Calculated properties

When a neutral vacant Pt site in CaPt3B (space group P-31m) (relative to the pure elements, supercell of 30 atoms) is calculated with DFT-PBEsol, the defect formation enthalpy ΔHf is 2.42 eV.
We ran DFT-HSE06 on Cd4Hg3Te7 (space group Cm) and found that its calculated width of the largest electronic gap close to EF is 0.610 eV and its calculated energy gap between occupied and unoccupied states is 0.610 eV.
We ran DFT-HSE06 on Mo2C (space group R-3m) and found that its N(E) within ~0.2 eV of EF is 0.407 states/eV per atom and its mean Fermi speed is 6.705 10⁵ m/s.
When a Cl-for-O substitution (site 3 of 5) in ZnMoO4 (space group C2/m) (1 out of 16) is calculated with DFT-r2SCAN, the ΔE_sub is 2.63 eV.
When a neutral O vacancy in rutile HfO2 (space group P42/mnm) (24-atom cell) is calculated with DFT-r2SCAN, the average outward displacement of the defect's nearest neighbors is -0.018 Å and the largest host-atom relaxation distance is 0.050 Å.
When Sr2MoWO8 (space group I-4m2) is calculated with DFT-PBEsol, the SrWO4–SrMoO4 mixing energy (I41/amd endmembers as reference) is 0.080 meV atom⁻¹.
We ran DFT-PBEsol on a Ge-for-As substitution in CaCuAs (space group P63/mmc) (1 out of 8) (remark: doubtful) and found that its ΔE_sub is 0.94 eV.
We ran DFT-HSE06 on a neutral vacant Al site (site 1 of 5) in Ag5Al7 (space group Pm) (supercell of 24 atoms) and found that its N(E) within ~0.4 eV of EF is 0.263 states/eV per atom.
We ran DFT (LDA) on a (10-10) slab of Pb5CdS6 (space group P-3m1) (film 7.1 angstroms in thickness) (remark: doubtful: it includes the strain energy of another functional's geometry) and found that its surface energy per unit area is 0.56 J/m².
When Ag2HgBr4 (space group I-42m) is calculated with r2SCAN+SOC (remark: doubtful: it includes the strain energy of another functional's geometry), the enthalpy of formation is -0.58 eV per atom.
We ran DFT-PBEsol on a (11-20) slab of CaCu3 (space group R-3m) (film 6.2 angstroms in thickness) and found that its surface energy per unit area is 1.21 J/m².
We ran DFT-HSE06 on Hf6HgBiPb (space group P-6) (remark: doubtful) and found that its Hf6HgBi2–Hf6HgPb2 mixing energy (P-62m endmembers as reference) is -0.963 meV atom⁻¹.
When Ba2Ga3Sn (space group Pmm2) is calculated with r2SCAN+SOC, the N(E) within ~0.4 eV of EF is 0.418 states/eV per atom.
When a neutral S vacancy in UAsS (space group P4/nmm) (24-atom cell) is calculated with DFT-r2SCAN, the N(E) within ~0.4 eV of EF is 0.738 states/eV per atom, the spin polarisation in the vicinity of the Fermi level is 70.56 %, the total magnetization of the cell is 22.89 μB and the largest local magnetic moment (spin contribution) is 2.671 μB.
When a Hf-for-Ca substitution in CaScSe2 (space group P4/mmm) (1 out of 8) is calculated with r2SCAN+SOC, the N(E) within ~0.4 eV of EF is 0.402 states/eV per atom.
When a Cd-for-In substitution in Ag9ZnIn2 (space group P4/mmm) (1 out of 4) is calculated with DFT-PBEsol, the N(E) within ~0.4 eV of EF is 0.294 states/eV per atom.
We ran r2SCAN+SOC on a (010) slab of RbCaBrI2 (space group P21/m) (film 4.6 angstroms in thickness) (remark: doubtful: it includes the strain energy of another functional's geometry) and found that its surface energy per unit area is 0.15 J/m².
We ran r2SCAN+rVV10 on TaVO5 (space group Pnma) and found that its enthalpy of formation is -2.83 eV per atom.
When a (101) slab of Sc5PtAu4 (space group P4/mmm) (film 6.6 angstroms in thickness) is calculated with MACE-MPA-0 (machine-learned potential), the surface energy per unit area is 1.24 J/m².
We ran DFT-r2SCAN on a (010) slab of HfTi2Se (space group Cmcm) (film 14.6 angstroms in thickness) and found that its average nearest-neighbor distance ⟨dNN⟩ is 2.621 Å, its z_max − z_min of the slab's atomic positions is 13.44 Å and its minimum distance between any two atoms is 2.564 Å.
When RuIrO4 (space group I41md) is calculated with DFT-PBEsol, the elastic stiffness constant C33 is 635.0 GPa, the elastic stiffness constant C44 is 114.7 GPa, the ν_VRH is 0.342, the polycrystalline P-wave velocity is 6.732 km/s, the polycrystalline shear wave velocity is 3.299 km/s and the Debye temperature from elastic wave velocities is 505.5 K.
When Ti2PtPdIn2 (space group P-6m2) is calculated with DFT-r2SCAN, the N(E) within ~0.4 eV of EF is 0.698 states/eV per atom.
We ran DFT-PBEsol on Pt2Co3Ni2Al7 (space group P2/m) and found that its enthalpy of formation is -0.72 eV per atom.
When a Cd-for-In substitution (site 1 of 3) in Au4In7Bi (space group P-43m) (1 out of 14) is calculated with DFT-HSE06, the ΔE_sub is 0.02 eV.
When NaCl-type PuAs is calculated with HSE12s, the calculated electronic band gap is 0.00 eV.
We ran r2SCAN+SOC on a neutral vacant Zn site (4-fold site) in Zr2Zn3 (space group P4/mbm) (supercell of 30 atoms) and found that its N(E) within ~0.4 eV of EF is 0.485 states/eV per atom.
We ran optB88-vdW on Cs2AgAuBr2Cl4 (space group Fmmm) and found that its average volume per atom is 29.9 Å^3/atom.
We ran PET-OMat-S+D3(BJ) (machine-learned potential) on Hf5SSe9 (space group Cm) and found that its enthalpy of formation is -1.38 eV per atom.
When Mg5PbNb2Ir8 (space group Cmmm) (middle one of the dopant pairs) is calculated with r2SCAN+SOC (remark: doubtful: it includes the strain energy of another functional's geometry), the energy of the pair relative to the two isolated defects is 0.541 eV.
We ran DFT-HSE06 on Pb2SeTe (space group Pmmn) and found that its calculated electronic band gap is 0.89 eV. When PbSe0.5Te0.5 (alloy, Fm-3m) is measured, the band gap is 0.3 eV (300 K, optical gap).
We ran DFT-PBEsol on a Ga-for-Al substitution in Pd2CuAl4 (space group P4/mmm) (1 out of 16) and found that its ΔE_sub is 0.36 eV.
We ran r2SCAN+rVV10 on a neutral vacant Cr site in ScWCr4 (space group F-43m) (supercell of 24 atoms) and found that its N(E) within ~0.4 eV of EF is 0.754 states/eV per atom.